r²SCAN gives Mg3TaO3F5 (Pmm2) a ρ of 4.91 g/cm^3, an E_hull (compound itself excluded from the hull) of 23 meV per atom and a cohesive energy of 5.72 eV/atom.
r²SCAN gives CeN2Sr (Pmmn) a ρ of 6.18 g/cm^3, an E_hull (compound itself excluded from the hull) of 16 meV per atom and a cohesive energy of 5.22 eV/atom.
r2SCAN linear response, mean field predicts that CoF6PdRb2 (P4/mmm) has a mean-field T_N from linear-response exchange constants of 645 K.
r²SCAN predicts that N2NbSr (P4/nmm) has a ρ of 5.47 g/cm^3, an E_hull (compound itself excluded from the hull) of 153 meV per atom, a cohesive energy of 5.60 eV/atom and a Fermi-level density of states of 0.66 per eV per atom.
r2SCAN+U predicts that MnO3Rh (R3) has an atomic volume of 10.4 A^3/atom.
r2SCAN+rVV10 predicts that CsFeMgP2 (P21/c) has an atomic volume of 24.8 A^3/atom.
r2SCAN+rVV10 predicts that cubic perovskite CsHgF3 (Pm-3m) has a G-modulus of 20 GPa and a Young's modulus of 54 GPa.
r2SCAN+U gives K2MoF6 (C2/m) (remark: the magnetic order is undecided) a maximum on-site magnetic moment of 1.09 μ_B, a Js of 0.14 T and an energy gain of the FM state over the most stable alternative spin configuration of 0.0 meV per magnetic atom.
GGA-PBE predicts that O3PRb (P21/c) has an E_form of -2.25 eV/atom. Experiment gives it a formation enthalpy of -1237 kJ/mol (298.15 K, National Bureau of Standards evaluation of decomposition pressures).
r2SCAN+U gives CrFeO7V (C2/m) a ΔV/V0 on Li insertion of -4.9 %, an average lithium insertion voltage of 3.66 V, an average binding energy of interstitial Li of 3.66 eV/atom, a moles of Li atoms taken up per mole of host formula units of 1 and an energy above competing phases after full Li insertion of 52 meV per atom.
r²SCAN predicts that K2O5SiZr (P63/mmc) has a ρ of 3.48 g/cm^3, an E_hull (compound itself excluded from the hull) of 18 meV per atom and a cohesive energy of 5.90 eV/atom.
HSE gives Bi4O5Se (P2/c) a calculated direct gap Eg^dir of 2.09 eV.
r²SCAN gives perovskite CdO3Sn a bulk modulus B0 of 186 GPa. Experiment gives CdO3Sn (phase not stated) a bulk modulus of 185 GPa.
HSE predicts that BeLi2O12P4 (P-421c) has a magnetization M of 0.00 μ_B/atom.
HSE gives F2Pb (P63/mmc) a calculated band gap of 5.37 eV. Experimentally, F2Pb (phase not stated) has a band gap of 5.8 eV (300 K).
r2SCAN+U predicts that Be2Cl5I2Mo (Pma2) has a maximum on-site magnetic moment of 2.16 μ_B, a Js of 0.00 T and an energy gain of the FM state over the most stable alternative spin configuration of -104 meV per magnetic atom.
r2SCAN+U gives FeLiO2 (P-31m) a magnetization M of 0.42 μ_B/atom.
HSEsol predicts that Al2AsP (Pmc21) has an atomic volume of 21.4 A^3/atom.
HSE predicts that O3Pb2 (Pcca) has a calculated band gap of 1.02 eV.
r2SCAN+rVV10 predicts that As2Na4Zn (R-3m) has an E_form of -0.52 eV/atom.
r²SCAN gives Cs2InGaF6 (Fm-3m) an E_hull (compound itself excluded from the hull) of 34 meV per atom.
r2SCAN+U gives MgO6Pt3 (Cmmm) an atomic volume of 11.2 A^3/atom.
r²SCAN predicts that Co3Fe11Pd2 (Pm-3m) has a ρ of 8.54 g/cm^3, an E_hull (compound itself excluded from the hull) of 72 meV per atom, a cohesive energy of 4.66 eV/atom and a Fermi-level density of states of 0.44 per eV per atom.
r2SCAN+rVV10 predicts that LaHBr2 (P63/mmc) has an atomic volume of 25.4 A^3/atom.
r²SCAN gives H7Mg2Mn (Pmn21) an atomic volume of 7.3 A^3/atom.
GGA-PBE predicts that BSi3W5 (P63/mcm) (no spin) has an E_form of -0.13 eV/atom.
HSE predicts that B11K3Si5 (Cm) has a calculated band gap of 2.91 eV.
HSE gives Pb2Ni5O12 (P2/m) a calculated direct gap Eg^dir of 1.49 eV.
GGA-PBE predicts that GeIrZr (Pnma) has an atomic volume of 17.0 A^3/atom.
r²SCAN predicts that AgCrSe4Zr (Imma) has an atomic volume of 23.8 A^3/atom.
r²SCAN gives CuS2Y (P212121) an atomic volume of 21.4 A^3/atom. Experimentally, CuS2Y (Pnma) has a volume of 21.06 Å³/atom (diffraction).
r²SCAN predicts that CaCu3Fe4O12 (Im-3) has a ρ of 5.67 g/cm^3, an E_hull (compound itself excluded from the hull) of -14 meV per atom, a cohesive energy of 4.79 eV/atom and a Fermi-level density of states of 0.05 per eV per atom.